Computed values

1. SrAl4 (space group I4/mmm, #139), (100) surface, film thickness 8.8 Å: DFT (PBE) E_vac − EF 3.33 eV; vs experiment: SrAl4 (body-centred tetragonal, I4/mmm): work function = 3.05 eV (film, (001) face, UPS secondary electron cutoff)
2. TaWSe4, V_Ta^× defect in a sheet, 36-atom host supercell, chemical potentials taken from the elemental phases: DFT (PBE) defect formation enthalpy ΔHf 5.23 eV
3. Y2O3 (space group R-3c, #167), (0001) surface, film thickness 5.1 Å: DFT (PBE) electron affinity χ 1.33 eV; vs experiment: Y2O3 (Ia-3): electron affinity = 1.84 eV
4. w-BN (space group P63mc), (11-20) surface, 7.6 Å film: r2SCAN meta-GGA (remark: doubtful: it includes the strain energy of another functional's geometry) surface energy per unit area 2.38 J/m2
5. Pb2SnSeTe2 (space group P-3m1, #164), (10-10) surface, film thickness 15.7 Å: DFT (PBE) surface energy per unit area 0.29 J/m2
6. RuIrCu6Al8 (space group Cmmm, #65), Ni_Cu defect (next to 8 Al and 6 Cu), 16.7% Ni doping: DFT (PBE) a 6.009 Å, b lattice parameter 23.50 Å, c 3.005 Å, ⟨d⟩ from the doped site to its 14 NNs 2.726 Å, change in average atomic volume -1.508 %
7. FeCo2Ni3 (space group C2/m, #12): DFT (PBEsol) atomic volume 10.5 Å^3/atom
8. ordered Sn0.25Si0.25Ge0.5 (space group P3m1, #156), (11-20) surface, slab thickness 6.1 Å, H-passivated: DFT-LDA electron affinity χ 3.37 eV
9. wurtzite AlSb (space group P63mc): SCAN (remark: doubtful: it includes the strain energy of another functional's geometry) E_form -0.20 eV/atom; vs experiment: AlSb (F-43m): formation enthalpy = -50.4 kJ/mol (298 K)
10. rhombohedral Sb (space group R-3m): DFT (PBEsol) density of states N(E) averaged over approximately EF ± 0.4 eV 0.254 states/eV per atom
11. ordered Mg0.875Zn0.125O (space group P2/m, #10), Li_Mg defect (site 3 of 5), 7.14% Li doping: optB88-vdW (remark: doubtful: the moment doesn't fit the electron count, so bands are partly filled on this k-mesh) total spin moment ms of the cell 0.837 μB, largest atomic spin magnetic moment 0.120 μB
12. In2AlPAs2 (space group Cm, #8), Al_i^× defect, 30-atom host supercell, chemical potentials taken from the elemental phases: PBE+D3(BJ) (remark: doubtful: it includes the strain energy of another functional's geometry) defect formation enthalpy ΔHf 2.85 eV
13. CsTiBr3 (space group P63/mmc, #194): SCAN (remark: doubtful) atomic volume 31.7 Å^3/atom; vs experiment: volume = 32.27 Å³/atom (diffraction)
14. In3Al3SbP2As3 (space group P31m), (10-10) surface, 18.6 Å film: HSE06@PBE IP 5.27 eV
15. Cd3ZnTeSe3 (space group Amm2, #38): r2SCAN meta-GGA density 5.534 g cm⁻³, mean nearest-neighbour (NN) spacing 2.581 Å, a 4.341 Å, b lattice parameter 8.641 Å, c 12.27 Å, average bond length from Te to its 4 closest atoms 2.729 Å
16. B20 CoSi (space group P213), (001) surface, 8.8 Å film: DFT-LDA E_vac − EF 4.73 eV; vs experiment: CoSi (P213): work function = 4.87 eV (polycrystal)
17. cubic spinel CdIn2O4, V_Cd^× defect, 28-atom host supercell, chemical potentials taken from the elemental phases: r2SCAN+D4 (remark: doubtful: it includes the strain energy of another functional's geometry) defect formation enthalpy ΔHf 6.34 eV
18. claudetite (As2O3) (space group P21/c, #14), isolated sheet, 1-layer slab: PBE+D3(BJ) cleaving energy 0.30 J/m2
19. CsGaS2-mC16 (space group C2/c), (001) surface, 5.5 Å film: r2SCAN meta-GGA IP 5.04 eV
20. Cu2AlGaS4 (space group I-4, #82), Al_Ga^× defect, 32-atom supercell: r2SCAN meta-GGA mean outward displacement of first-shell atoms from the defect site -0.024 Å, maximum host-atom displacement Δr_max 0.026 Å
21. TiNbW2Al12 (space group I4/mmm, #139): DFT (PBEsol) density of states N(E) averaged over approximately EF ± 0.4 eV 0.325 states/eV per atom, polycrystalline shear modulus in the Voigt-Reuss-Hill approximation 98.60 GPa, E_VRH 239.0 GPa, Γ-point frequency of the computational cell's topmost phonon branch 408.8 cm⁻¹, mixing energy relative to TiWAl6 and NbWAl6 in the P4/mmm structure -4.683 meV atom⁻¹
22. Y4Hf3ZrO14 (space group R-3m, #166): DFT (PBE) atomic volume 13.2 Å^3/atom
23. Hf2SSe2Te (space group P3m1, #156): r2SCAN+D3(BJ) E_form -1.48 eV/atom
24. HfZrCu (space group I4mm, #107): DFT (PBEsol) bulk modulus K 124 GPa